Simulation summary

Q: What does B3LYP give for Mg2Si [Fm-3m]?
A: The calculated lowest direct band-gap energy E_dir is 3.047 eV.
Measurements on Mg2Si (Fm-3m) find a smallest direct gap of 2.1 eV (fluorite, Γ15 to Γ1 transition, from optical spectra).

Task: estimate the GGA-PBE result for GaSc₂AlB₂N₆ [Cm] (+2% uniaxial deformation along [100]).
Answer: calculated band gap 2.02 eV

Task: estimate the r²SCAN result for Si-III.
Answer: shear sound speed (polycrystalline) 5.485 km/s and Debye temperature from elastic wave velocities 680.8 K
Experimentally, Si (Ia-3) has a Debye temperature of 517 K (polycrystal, calorimetric, low-temperature heat capacity). Experimentally, Si (Fd-3m) has a transverse speed of sound of 5.84 km/s.

Task: estimate the PBE+D3(BJ) result for LuTlPI [R3m] ((0001) biaxial strain, ε = -1.2%).
Answer: lowest zone-center optical phonon frequency (negative if imaginary) 48.38 1/cm

Q: What does GGA-PBE give for ScAlNb₂O₈ [Cm] (remark: doubtful)?
A: The direction-averaged hole mass m_h (harmonic mean) is 4.657 m_0.

Q: What does GGA-PBE give for LaLi₂ [P6/mmm]?
A: The volume per atom is 26.7 Å³ per atom.

Task: estimate the LDA result for ScAl₃N₄ [Cm] (at the lattice parameters of GaAl₃N₄) (remark: doubtful).
Answer: direction-averaged hole mass m_h (harmonic mean) 3.953 m_0

Task: estimate the GGA-PBEsol result for PtNi₇ [C2/m].
Answer: DOS within ~0.2 eV of E_F 1.571 states/eV per atom, near-E_F spin polarization -75.33 % and largest on-site spin moment 0.733 μB

Task: estimate the GGA-PBE result for B2 RuAl ((111) biaxial strain, ε = +2%).
Answer: volume per atom 13.9 Å³ per atom
In experiments on unstrained RuAl (Pm-3m), the volume is 13.39 Å³/atom (diffraction).

Q: What does GGA-PBE give for ScCu₄In₃O₈ [C2/m] (+1.6% equibiaxial strain in (001), other strain components zero) (remark: doubtful)?
A: The direction-averaged hole mass m_h (harmonic mean) is 3.124 m_0 and the strain energy is 6.298 meV/atom.

Q: What does GGA-PBE give for HfZr₃O₈ [Amm2] ((001) biaxial strain, ε = -1%)?
A: The lattice parameter a is 3.579 angstrom, the cell length b is 7.154 angstrom, the c lattice constant is 10.58 angstrom, the ρ is 7.111 g/cm³, the mean nearest-neighbour (NN) spacing is 2.064 angstrom and the distance from hafnium to the closest atom in its first coordination shell is 2.054 angstrom.

Q: What does SCAN give for PdPt₃ [P4/mmm] (remark: doubtful: it includes the strain energy of another functional's geometry)?
A: The formation enthalpy is -0.03 eV atom⁻¹.